r2SCAN run on Zr2TiMoN4 [I-4m2], under biaxial strain of -2% in the (001) plane finished: cell volume per atom = 10.6 A^3/atom
HSE06@PBE run on orthorhombic lithium indium diselenide, under biaxial strain of -1% in the (010) plane finished: calculated energy gap = 2.56 eV [experimental value: unstrained LiInSe2 (Pna21): band gap 2.86 eV]
PBE run on Zr3Ge3N8 [Imm2], +1% strain applied along the [001] axis finished: E_strained − E_unstrained = 0.550 meV per atom, uniaxial stress σ (positive in tension) = 1.546 GPa
PBEsol+D3(BJ) run on simple cubic bismuth [Pm-3m] finished: cell volume per atom = 32.1 A^3/atom [experimental value: Bi (R-3m): volume 35.39 Å³/atom (diffraction)]
optB88-vdW run on Al2NP [P-6m2] (remark: without LO-TO splitting) finished: maximum zone-center phonon frequency (no LO-TO splitting) = 732 cm^-1
PET-MAD-S 1.6 (machine-learned potential) run on B2 AlNi [Pm-3m], +1.5% biaxial strain in the (111) plane finished: cell volume per atom = 12.0 A^3/atom [experimental value: unstrained AlNi (Pm-3m): volume 11.96 Å³/atom (diffraction)]
LDA run on BaRbFe4As4 [Cmmm] finished: magnetic moment per atom = 0.00 μB/atom
revPBE run on ordered Hf0.5Zr0.5N [P-3m1], P-3m1-ordered, unlike-pair fraction 12% finished: cell volume per atom = 12.1 A^3/atom
rev-vdW-DF2 run on Al3B5N8 [Pmm2] finished: maximum first-shell bond length around nitrogen = 1.717 Å
MACE-MPA-0 (machine-learned potential) run on GeSi4C [P3m1] finished: lowest ω_opt(Γ) (< 0 if imaginary) = 81.07 cm^-1
PBE run on lutetium oxysulfide [P-3m1] finished: cell volume per atom = 15.4 A^3/atom
WC run on MgZn2Se3 [P3m1] finished: conduction-band effective mass = 0.11 m_e
PBEsol run on ZrPtSe4, isolated sheet finished: mean nearest-neighbour distance = 2.562 Å, geometric thickness (center to center of the outermost atoms) = 3.233 Å, lattice parameter a = 3.719 Å, b = 6.043 Å, average nearest-neighbor distance at the 6-coordinate Pt site = 2.538 Å
r2SCAN run on ordered GeSe0.375Te0.625 [Cm], under biaxial strain of -1.5% in the (001) plane finished: lattice parameter a = 7.571 Å, b = 4.038 Å, c = 27.14 Å, crystallographic density D_x = 5.830 g/cm3, mean nearest-neighbour distance = 2.719 Å, shortest Se nearest-neighbour distance = 2.626 Å
LDA run on Al3PAs2 [I-4m2], +2.25% strain applied along the [100] axis finished: c = 16.51 Å, crystallographic density D_x = 3.309 g/cm3, mean nearest-neighbour distance = 2.410 Å, shortest Al nearest-neighbour distance = 2.378 Å, maximum first-shell bond length around aluminum = 2.450 Å, average strain perpendicular to the loading direction = -0.605 %
PBE+U run on Na2CoF5 [C2/c] finished: cell volume per atom = 13.7 A^3/atom